## P (phosphorus) in R-3m, -1.2% uniaxial strain along [0001]
rVV10 results
volume per atom: 25.3 Å^3/atom
lab value: unstrained P (Cmce): volume 19.03 Å³/atom (293 K, diffraction)

## BeCu<sub>3</sub>O<sub>4</sub> in P-43m
HSE06 results
calculated electronic band gap: 0.00 eV

## ScTiNi in Pnma
OFR2 results
mean density of states in a window of roughly ±0.4 eV centred on E<sub>F</sub>: 0.803 states/eV per atom

## CSi<sub>4</sub> in I4<sub>1</sub>/amd
r²SCAN results
mean density of states in a window of roughly ±0.2 eV centred on E<sub>F</sub>: 0.083 states/eV per atom